crystal	symmetry	case	functional	remark	result	experimental value
Cr6AlGaN2	Fm-3m	-	optB88-vdW	-	mean density of states in a window of roughly ±0.2 eV centred on E$_F$ 1.063 states/eV per atom	-
ω-columbium	-	uniaxial strain ε = -1.5% along [1-100]	HSEsol	-	lowest optical phonon frequency at Γ (imaginary shown as negative) -173.5 1/cm	-
trigonal RbNaCdF$_6$	P312, trigonal	-	r2SCAN+D3(BJ)	-	mean density of states in a window of roughly ±0.2 eV centred on E$_F$ 1.218 states/eV per atom	-
orthorhombic ordered Mn$_2$Ga$_{0.5}$Al$_{0.5}$	Cmmm, orthorhombic	biaxially strained by -3.6% in the (001) plane	PET-OMat-S (machine-learned potential)	-	lowest optical phonon frequency at Γ (imaginary shown as negative) 207.4 1/cm	-
triclinic Na$_2$La$_4$Ta$_2$S$_{11}$O	P1, triclinic	external pressure of 1.5 GPa	HSE06	-	computed energy gap 2.22 eV	-
GaAlNAs	P-4m2	on the lattice of GaAlNP	HSE06	without LO-TO splitting	highest Γ-point phonon frequency 606 1/cm	-
orthorhombic Ti$_3$Ru	Cmcm, orthorhombic	-	PBEsol	-	bulk resistivity at room temperature 36.0 μΩ-cm	-
orthorhombic ordered In$_{0.2}$Al$_{0.8}$Sb$_{0.2}$As$_{0.8}$	Imm2, orthorhombic	biaxially strained by +1% in the (001) plane	AM05	-	volume per atom 25.5 Å3/atom	-
Bi2Sb4O8Te	P-1	-	DD-r2SCANH+SOC	-	computed E$_g$^dir 2.401 eV	-
rutile magnesium difluoride	-	-	r2SCAN+D4	-	computed energy gap 8.12 eV	optical gap 11.8 eV (single crystal)
In3GaP3As	Amm2	+2% biaxial strain in the (001) plane	evGW0@r2SCAN	-	computed E$_g$^dir 1.083 eV	-
rhombohedral NaLi$_2$As	R3m, rhombohedral	-	r2SCAN	doubtful	direction-averaged hole mass m$_h$ (harmonic mean) 0.384 m_0	-
trigonal LaAl$_2$Si$_2$	P-3m1, trigonal	biaxially strained by +1% in the (0001) plane	PET-MAD-S 1.6 (machine-learned potential)	-	volume per atom 22.1 Å3/atom	-
r-BN	R3m	-	GFN1-xTB (tight binding)	-	volume per atom 9.2 Å3/atom	BN (F-43m): volume 5.91 Å³/atom (diffraction)
tetragonal Ba$_4$BiTeSBr	I-4m2, tetragonal	-	r2SCAN0	-	computed E$_g$^dir 1.966 eV	-
ZrGeO4	Cmmm	at 2 GPa	HSE06	-	computed E$_g$^dir 3.168 eV	-